DFT results

DFT-PBEsol run on Zr3Ti4N7 [C2/m, No. 12] finished: bulk modulus = 274 GPa
MACE-MPA-0 (machine-learned potential) run on PdNiSi [P3m1, No. 156] finished: bulk modulus = 141 GPa
PET-OMat-S (machine-learned potential) run on RuNiGe2 [Pmc21, No. 26] finished: bulk modulus = 158 GPa
SevenNet-l3i5 (machine-learned potential) run on MgSnO3 [R32], on the lattice of CdSnO3 finished: bulk modulus = 73 GPa
PET-OMAD-S (machine-learned potential) run on PbMg2SSe2 [P-3m1, No. 164] finished: bulk modulus = 61 GPa
PET-OMAD-S (machine-learned potential) run on Ta2W2Ge3Si5 [Pm, No. 6] finished: bulk modulus = 185 GPa
WC run on CsAlO2 [Fd-3m, No. 227] finished: bulk modulus = 98 GPa
PET-OMat-S (machine-learned potential) run on Pb4SSeTe2 [P2/m] finished: bulk modulus = 43 GPa
revTPSS run on cubic CsCaBr3 finished: bulk modulus = 20 GPa
PET-OMAD-S (machine-learned potential) run on CaWO3 [Pm-3m, No. 221] finished: bulk modulus = 208 GPa
PET-OMat-S (machine-learned potential) run on YScGaN3 [P3m1, No. 156] finished: bulk modulus = 174 GPa
DFT-PBEsol run on pyrite-type CdS2 [Pa-3, No. 205] finished: bulk modulus = 75 GPa
DFT-r2SCAN run on L10 PdHg finished: bulk modulus = 130 GPa
DFT-PBE run on fluorite-type PtGa2 finished: bulk modulus = 112 GPa
PET-OMat-S (machine-learned potential) run on BaMnSn2 [I4/mmm, No. 139] finished: bulk modulus = 31 GPa
PET-MAD-S 1.6 (machine-learned potential) run on rutile SnO2 [P42/mnm] finished: bulk modulus = 201 GPa [observed: bulk modulus 203 GPa (rutile)]
PET-MAD-S 1.6 (machine-learned potential) run on ZrTa2Nb3N6 [Cm] finished: bulk modulus = 243 GPa
DFT-PBEsol run on Sc2BAlN4 [P4/mmm, No. 123] finished: bulk modulus = 206 GPa
DFT-PBE run on hexagonal GaN finished: bulk modulus = 176 GPa [observed: bulk modulus 188 GPa (hexagonal)]
PET-OMAD-S (machine-learned potential) run on Hf2Si2PBr [P4mm, No. 99], on the lattice of Hf2Si2PCl finished: bulk modulus = 143 GPa
GFN1-xTB (tight binding) run on TaTi3C4 [P-43m, No. 215] finished: bulk modulus = 186 GPa
EAM (force field) run on CoNiAl [P3m1, No. 156] (remark: doubtful: it relaxed to a cell whose proportions differ from the given one's by over 8%) finished: bulk modulus = 88 GPa
DFT-r2SCAN run on Sn3CO8 [C2, No. 5] finished: bulk modulus = 128 GPa
MACE-MPA-0 (machine-learned potential) run on ZrSiS [P4/nmm, No. 129] finished: bulk modulus = 144 GPa [observed: bulk modulus 141 GPa (tetragonal PbFCl-type, high-pressure synchrotron XRD)]
DFT-PBE run on NbRu2Co [P4/mmm, No. 123] finished: bulk modulus = 257 GPa
PET-OMat-S (machine-learned potential) run on Ba2HfTe4 [I4/mmm, No. 139] finished: bulk modulus = 36 GPa
DFT-PBE run on PdS [Fm-3m, No. 225] finished: bulk modulus = 125 GPa
PET-OMat-S (machine-learned potential) run on NaAuSe [P4/nmm, No. 129] finished: bulk modulus = 37 GPa
MACE-MPA-0 (machine-learned potential) run on Au3NiSn4 [Pmma, No. 51] finished: bulk modulus = 80 GPa
GFN1-xTB (tight binding) run on In2GaAl2P5 [R3m, No. 160] finished: bulk modulus = 70 GPa
GFN1-xTB (tight binding) run on GaB3N2As2 [P3m1, No. 156] finished: bulk modulus = 161 GPa
PET-OMat-S (machine-learned potential) run on Mn6PtAl2 [P-62m, No. 189] finished: bulk modulus = 51 GPa